Calculated properties

At the PBEsol0 level, orthorhombic NaMgHBr$_2$ in Pmmm, no. 47 shows a calculated min. direct gap of 5.711 eV.
At the HSE06@PBE level, monoclinic Li$_2$GaAlO$_4$ in C2/m, no. 12 shows a calculated min. direct gap of 6.538 eV.
At the HSEsol level, cubic BaCaTi$_2$O$_6$ in Fm$\bar{3}$m, no. 225 (under biaxial strain of +1% in the (110) plane) shows a calculated min. direct gap of 3.196 eV.
As measured, GaN (wurtzite, P63mc) has a band gap of 3.51 eV (2 K). At the GW (G₀W₀@PBE) level, GaN in P63/mmc shows a calculated min. direct gap of 2.671 eV.
At the GGA-PBEsol level, trigonal TiSiC$_2$ in P3m1, no. 156 (under biaxial strain of -1% in the (11$\bar{2}$0) plane) shows a calculated min. direct gap of 0.677 eV.
At the HSE06@PBE level, GeZrO4 in P-4m2 (at 4 GPa) shows a calculated min. direct gap of 2.638 eV.
When unstrained RbF (rock salt, Fm-3m) is measured, the band gap is 10.3 eV (mostly low-temperature values). According to DFT-LDA, cubic RbF (rubidium fluoride) in Fm$\bar{3}$m, no. 225 (+1% [110] uniaxial strain) has a calculated min. direct gap of 5.882 eV.
According to HSE06@PBE, β-germanium(IV) bromide has a calculated min. direct gap of 4.236 eV.
At the PBE0@PBE level, fergusonite lutetium tantalate in C2/c, no. 15 shows a calculated min. direct gap of 6.760 eV.
According to GGA-PBEsol, monoclinic In$_6$P$_5$As in Cm, no. 8 (+2% [001] uniaxial strain) has a calculated min. direct gap of 0.316 eV.
At the HSE level, monoclinic KLaZrTiO$_6$ in P2/m, no. 10 (at a pressure of 4.5 GPa) shows a calculated min. direct gap of 4.003 eV.
Experiment gives Al2O3 (R-3c) a band gap of 8.8 eV (α (sapphire)). At the HSE06@PBE level, α-aluminium oxide in R$\bar{3}$c, no. 167 shows a calculated min. direct gap of 7.690 eV.
At the GGA-PBEsol level, an atomically thin sheet of CdSeMoO$_6$ (both in-plane lattice constants changed by +1.5%) shows a calculated min. direct gap of 3.446 eV.
According to GGA-PBEsol, cubic KRbInNaCl$_6$ in F$\bar{4}$3m, no. 216 has a calculated min. direct gap of 3.142 eV.
According to TASK, MgZnSSe in P3m1 (-1.5% biaxial strain in the (0001) plane) has a calculated min. direct gap of 3.341 eV.
Experimentally, BP (F-43m) has a smallest direct gap of 4.25 eV (film, photo- and electroreflectance). According to HSE06@PBE, cubic BP (boron phosphide) in F$\bar{4}$3m, no. 216 (lattice fixed to that of BAs) has a calculated min. direct gap of 4.080 eV.
According to HSE06@PBE, cubic Zn$_4$SeS$_3$ in P$\bar{4}$3m, no. 215 has a calculated min. direct gap of 2.957 eV.
At the GGA-PBE level, Sr2GaTaO6 in I4/m shows a calculated min. direct gap of 4.067 eV.
Experimentally, PbSnO3 (Fd-3m) at ambient pressure has a band gap of 2.8 eV (powder, UV-vis diffuse reflectance). At the GGA-PBEsol level, PbSnO3 in P4mm (at 4 GPa) shows a calculated min. direct gap of 2.609 eV.
At the HSE level, rhombohedral germanium monotelluride (under biaxial strain of -2.4% in the (10$\bar{1}$0) plane) (remark: doubtful: the step to a band edge, which was taken from another method's bands, may not hold here) shows a calculated min. direct gap of 0.581 eV.
According to PBE0@PBE, IrSb3 in Im-3 (remark: doubtful: the smearing may have much effect on the result) has a calculated min. direct gap of 1.131 eV.
According to GGA-PBEsol, monoclinic HfTiO$_4$ (hafnium titanate) in Cm, no. 8 has a calculated min. direct gap of 3.258 eV.
At the GGA-PBEsol level, rhombohedral SrIn$_2$TiO$_6$ in R32, no. 155 shows a calculated min. direct gap of 2.107 eV.
According to r2SCAN+D4, rhombohedral Bi$_3$SbSe$_3$Te$_3$ in R3m, no. 160 has a calculated min. direct gap of 0.339 eV.
According to HSE, rhombohedral ScBiAl$_2$O$_6$ in R3, no. 146 has a calculated min. direct gap of 4.337 eV.
According to PBE0@PBE, tetragonal LaYLu$_2$O$_6$ in P4/mmm, no. 123 (at a pressure of 1.5 GPa) has a calculated min. direct gap of 4.809 eV.
As measured, BaF2 (Fm-3m) has a smallest direct gap of 11.0 eV (far-UV reflectance). According to HSE06+SOC, cubic barium fluoride has a calculated min. direct gap of 8.633 eV.
Measurements on unstrained Sb2SeTe2 (alloy, R-3m) find a band gap of 0.38 eV (4.2 K, infrared transmission). According to HSE, rhombohedral Sb$_2$SeTe$_2$ in R3m, no. 160 (+0.5% [1$\bar{1}$00] uniaxial strain) has a calculated min. direct gap of 0.308 eV.
Experimentally, InS (Pnnm) has a smallest direct gap of 2.44 eV (single crystal, 300 K, optical measurements). At the GW (G₀W₀@PBE) level, InS in P63/mmc shows a calculated min. direct gap of 1.481 eV.
At the HSE06@PBE level, monoclinic In$_4$N$_3$Cl$_3$ in Cm, no. 8 (under biaxial strain of +0.5% in the (001) plane) (remark: doubtful: the step to a band edge, which was taken from another method's bands, may not hold here) shows a calculated min. direct gap of 0.505 eV.
According to HSE06@PBE, tetragonal HgMg$_4$Te$_5$ in I$\bar{4}$, no. 82 has a calculated min. direct gap of 2.421 eV.
According to HSE, monoclinic CsBi in P2$_1$/c, no. 14 (+6.75% [001]/[010] shear strain) has a calculated min. direct gap of 0.739 eV.